With GFN1-xTB (tight binding), we obtain for hexagonal W3ReS8 [P-6m2, no. 187] (at 1.5 GPa) (remark: doubtful: it relaxed to a cell whose proportions differ from the given one's by over 8%) a volume per atom of 16.8 Å3/atom. Calculations on orthorhombic TiWO5 [Pmn2_1, no. 31] (+0.5% biaxial strain in the (001) plane) with GGA-PBE yield an energy relative to the unstrained structure of 0.447 meV/atom and a ⟨σ∥⟩ (tension positive) of 1.031 GPa. Calculations on monoclinic ZrSnO4 [P2_1, no. 4] (on the lattice of GeSnO4) with GGA-PBE yield an avg. NN distance rNN of 1.970 Å and a Zr-site bond length averaged over the 4 nearest neighbours of 1.982 Å. With GGA-PBE, we obtain for tetragonal ScMn2Pt5B2 [P4/mbm, no. 127] a magnetic moment per atom of 0.00 μ_B/atom. Calculations on NbVN2 [Pmma] with GGA-PBE yield a distance from N to its farthest first-shell neighbor of 2.157 Å. With GGA-PBE, we obtain for trigonal MgCdZn2O4 [P3m1, no. 156] (+2% uniaxial strain along [11-20], other dimensions held) a CBM effective mass of 0.16 m0. With PET-OMat-S (machine-learned potential), we obtain for rhombohedral Co3Cu3Sn2 [R-3m, no. 166] a lowest zone-centre optic mode frequency (negative when imaginary) of 34.42 1/cm. Calculations on a 2D form of Zr2S2SeTe with r²SCAN (remark: doubtful) yield an electron affinity of 5.02 eV. With GGA-PBEsol, we obtain for cubic TiGe [F-43m, no. 216] a volume per atom of 23.9 Å3/atom. When Al0.2Ga0.8As (alloy, F-43m) is measured, the band gap is 1.7 eV (film, host layers of quantum well solar cell). Calculations on orthorhombic Ga4AlAs5 [Imm2, no. 44] (+0.75% uniaxial strain along [010]) with PBE0@PBE yield a theoretical Eg of 2.03 eV. Calculations on tetragonal CdZnSe2 [P-4m2, no. 115] with GGA-PBE yield a volume per atom of 26.6 Å3/atom. With GGA-PBE, we obtain for monoclinic Sn4Ge3 [C2/m, no. 12] (at 2 GPa) (remark: doubtful) a N(E) within ~0.2 eV of EF of 0.458 states/eV per atom. Calculations on a 2D form of GeSb2Te4 with GGA-PBE yield a cell length a of 4.295 Å, an avg. NN distance rNN of 3.007 Å, a thickness excluding van der Waals radii of 10.87 Å, a minimum distance from Ge to its nearest neighbors of 3.008 Å and a distance from Ge to its farthest first-shell neighbor of 3.008 Å. Calculations on orthorhombic SnSiO4 [Cmmm, no. 65] (+2% biaxial strain in the (001) plane) with GGA-PBEsol (remark: without LO-TO splitting) yield a top zone-centre optical mode of 787 1/cm. With r2SCAN+SOC, we obtain for tetragonal Ba2HfPbO6 [P4/mmm, no. 123] (+2.4% uniaxial strain along [001], other dimensions held) an energy relative to the unstrained structure of 6.916 meV/atom and a tension-positive uniaxial stress of 5.850 GPa. Experimentally, Ge (Fd-3m) has a volume of 22.64 Å³/atom (298 K, diffraction). Calculations on hexagonal-diamond Ge [P6_3/mmc, no. 194] with GGA-PBE yield a volume per atom of 23.8 Å3/atom.